Simulation summary

Calculations on high quartz (silicon dioxide) ((101̄0) biaxial strain, ε = +1.5%) with SCAN (remark: doubtful) yield a hole eff. mass (directional harmonic avg.) of 3.039 mₑ. With PBEsol, we obtain for Ag₂H₆SeSO₁₀ (space group P1, triclinic) a G_H of 8.16 GPa, a VRH-averaged elastic modulus E of 22.53 GPa, a Poisson's ratio ν_H in the Hill approximation of 0.381, a longitudinal sound velocity v_l (polycrystalline) of 3.451 km s⁻¹, a transverse elastic wave velocity in the polycrystal of 1.515 km s⁻¹ and a Debye temperature (elastic) of 225.5 K. With r2SCAN, we obtain for KTiSe₂ (space group R3m, rhombohedral) (-4.5% equibiaxial strain in (0001), other strain components zero) an average DOS within approximately ±0.2 eV of the Fermi level of 0.333 states/eV per atom, a Fermi-surface average of v_F of 2.816 10⁵ m/s, a near-E_F spin polarization of 34.83 % and a highest spin magnetic moment among all atomic sites of 0.743 μB. With SevenNet-l3i5 (machine-learned potential), we obtain for rhombohedral BFO (space group R3c, rhombohedral) ((0001) biaxial strain, ε = +0.75%) an energy relative to the unstrained structure of 1.197 meV/atom and an average in-plane normal stress (+ tensile, − compressive) of 1.967 GPa. With PET-OMat-S (machine-learned potential), we obtain for wurtzite InN (space group P63mc) (-2% biaxial strain in the (10-10) plane) an energy relative to the unstrained structure of 8.636 meV/atom and an average in-plane normal stress (+ tensile, − compressive) of -4.300 GPa. Calculations on gamma-InSe (space group R3m) (at 4.5 GPa) with GW (G0W0@PBE) yield a calculated E_gap of 1.2 eV. Measurements on InSe (R3m) at ambient pressure find a band gap of 1.22 eV (modulated reflectance at room temperature). Calculations on InGaSeTe (space group P4₂/mcm, tetragonal) with PBE yield an E_form of -0.4 eV atom⁻¹. Calculations on ScBN₂ (space group Cm, monoclinic) with PET-OMAD-S (machine-learned potential) (remark: without LO-TO splitting) yield a highest phonon wavenumber at q = 0 (without LO–TO splitting) of 1720 cm^-1. With PBEsol, we obtain for goethite (HFeO₂) (space group Pnma, orthorhombic) (ferromagnetically ordered) a calculated E_gap of 0.0 eV. Calculations on Ag3Bi2SbS6 (space group P-3m1) (at 1.5 GPa) with PBE yield an a-axis lattice constant of 3.998 Å, a unit cell dimension c of 18.79 Å, a D_calc of 6.738 g/cm3, a ⟨d_NN⟩ of 2.774 Å, a shortest Bi–neighbor distance in the first coordination shell of 2.840 Å and a longest Bi bond length in the first coordination shell of 2.841 Å. With MACE-MPA-0+D3(BJ) (machine-learned potential), we obtain for Cd₃Hg₃SSe₅ (space group P3m1, trigonal) an elastic constant C44 of 9.07 GPa, a Poisson's ratio ν_H in the Hill approximation of 0.392, a longitudinal sound velocity v_l (polycrystalline) of 3.010 km s⁻¹, a transverse elastic wave velocity in the polycrystal of 1.266 km s⁻¹ and a Debye temperature (elastic) of 139.3 K. Calculations on MgSnO₂ (space group Imma, orthorhombic) (-3.6% [010] uniaxial strain) with r2SCAN+D3(BJ) yield a calculated E_g (direct) of 1.824 eV. With SCAN, we obtain for rhombohedral AlBiO₃ an effective mass of electrons of 0.40 mₑ. With PBE, we obtain for RuCo₂NiSi₈ (space group R3m, rhombohedral) an a-axis lattice constant of 3.808 Å, a unit cell dimension c of 38.67 Å, a D_calc of 5.153 g/cm3 and a ⟨d_NN⟩ of 2.317 Å. With PBE, we obtain for Ruddlesden–Popper Sr₂FeO₃F ((001) biaxial strain, ε = +1%) an out-of-plane strain ε_⊥ for the (001) orientation of -0.735 %. Calculations on CoAgSi₂ (space group Pmn2₁, orthorhombic) (using the CoAgGe₂ cell parameters) with PBE yield a calculated E_gap of 0.0 eV.